Crystal, Space group, System, Functional, Remark, Result, expt.
In₂AlSbAs₂, "P3m1, #156", -, DFT-PBEsol, -, a-axis lattice constant 4.311 angstrom; c 10.59 angstrom, -
BaFe₂Al₉, "P6/mmm, #191", "neutral interstitial O, 24-atom cell", revTPSS, -, "near-Fermi-level density of states (DOS, window half-width ≈ 0.4 eV) 0.453 states/eV per atom", -
InGaSb₂(11-20) slab, "P3m1, #156", 6.7 Å film, HSE03, -, ionization potential 5.18 eV, -
orthorhombic PtSi, Pnma, "neutral Si interstitial, 32-atom cell, Pt-rich", PET-MAD-S 1.6 (machine-learned potential), -, E_form 5.30 eV, -
LiZn, -, "(111) film, about 11 Å thick, with Cd for the outermost Li", DFT-PBE, -, "near-Fermi-level density of states (DOS, window half-width ≈ 0.2 eV) 0.375 states/eV per atom", -
α-molybdenum diboride(11-20) slab, -, 9.1 Å film, DFT (r2SCAN), -, average nearest-neighbor distance 1.942 angstrom; geometric slab thickness excluding atomic radii 7.689 angstrom; separation of the closest pair of atoms 1.689 angstrom, -
WMoO₆, "Pm, #6", "sheet, 2 layers", PBE0@PBE, doubtful, E_vac − E_CBM 7.25 eV, -
Mo₃Ni₂, "C2/m, #12", -, PET-OMat-S (machine-learned potential), -, bulk modulus 231 GPa, -
low quartz (silica), -, "(0001)-oriented surface, 16.4 Å film", PW91, doubtful: it includes the strain energy of another functional's geometry, surface energy per unit area 2.25 J/m^2, "SiO2 (quartz, P3121): mean surface energy = 0.78 J/m² (powder)"
Sc₂GaN₃(10-10) slab, "P-3m1, #164", 10.9 Å film, DFT-PBE, -, ionization potential 4.32 eV, -
VAg3, Pm-3m, -, LDA (VWN), -, computed bandgap 0.00 eV, -
zinc metasilicate, "C2/m, #12", -, PBE+D3(BJ), -, average volume per atom 9.6 Å³ per atom, ZnSiO3 (C2/c): volume = 11.05 Å³/atom (diffraction)
AlIn3N2P2, R3m, -, SevenNet-l3i5 (machine-learned potential), -, E_f -0.11 eV per atom, -
Ga₃As₂Sb(100) slab, "I-4m2, #119", 8.2 Å film, DFT-PBEsol, -, average nearest-neighbor distance 2.477 angstrom; geometric slab thickness excluding atomic radii 6.797 angstrom; separation of the closest pair of atoms 2.421 angstrom, -
In₂GaAlN₄, "Pm, #6", "neutral interstitial H, 32-atom cell", DFT-PBE, -, maximum host-atom displacement 0.217 angstrom, -
AgLiH₄N₂, "Fdd2, #43", -, DFT-PBEsol, doubtful, hole conductivity effective mass (directional harmonic mean) 1.545 m₀, -
tantalum pentoxide, "Pbam, #55", -, HSE06@PBE, -, computed bandgap 4.77 eV, Ta2O5 (phase not stated): band gap = 3.9 eV
MgHgGeSe₄, "C2, #5", -, HSE06+D3(BJ), -, computed bandgap 1.65 eV, -
H₄MnO₂Cl₂, "C2/m, #12", "Br at the Cl position, 1 in 8", revTPSS, not the ground state, total spin magnetic moment of the cell 20 μB; largest local spin magnetic moment μ_spin 4.465 μB, -
WPt(110) slab, "P4/mmm, #123", 11.6 Å film, DFT-PBE, -, average nearest-neighbor distance 2.662 angstrom; geometric slab thickness excluding atomic radii 9.604 angstrom; separation of the closest pair of atoms 2.590 angstrom, -
β-hafnium nitride bromide, -, "sheet, 3 layers", PBE+D3(BJ), -, ionization potential 6.09 eV, -
paraguanajuatite (bismuth selenide), -, "sheet, 1 layer", PBE+D3(BJ), -, ionization potential 5.91 eV, -
KAgTe(100) slab, "P4/nmm, #129", 11.8 Å film, r²SCAN+D4, doubtful: it includes the strain energy of another functional's geometry, surface energy per unit area 0.38 J/m^2, -
Cd₂ZnTe₃(010) slab, "Imm2, #44", 13.5 Å film, DFT-PBEsol, -, E_vac − E_CBM 3.87 eV, -